DFT results

Task: estimate the PET-OMat-S (machine-learned potential) result for rhombohedral rubidium dibromoiodate (RbIBr2) [R-3m, rhombohedral].
Answer: lowest optical phonon at the zone centre (negative if imaginary) 44.66 cm⁻¹

Task: estimate the GGA-PBEsol result for rhombohedral Ir2Ti3Ta3 [R32, rhombohedral] (on the lattice of Zr3Ti3Ir2).
Answer: computed band gap 0.00 eV

Task: estimate the r2SCAN+D3(BJ) result for triclinic Sc2Si4O11 [P-1, triclinic] (-1.6% uniaxial strain along [100]).
Answer: lattice constant a 5.204 Å, lattice constant b 5.301 Å, lattice constant c 9.851 Å, density 2.606 g/cm³, mean distance to the nearest neighbour 1.662 Å and shortest distance from Sc to its first shell of neighbours 1.815 Å

In the lab, unstrained GeSe (Pnma) shows a smallest direct gap of 1.15 eV (single crystal, room-temperature absorption).
Q: What does r²SCAN give for α-germanium(II) selenide [Pnma, orthorhombic] (+1.5% uniaxial strain along [010], other dimensions held)?
A: The computed smallest direct gap is 1.190 eV.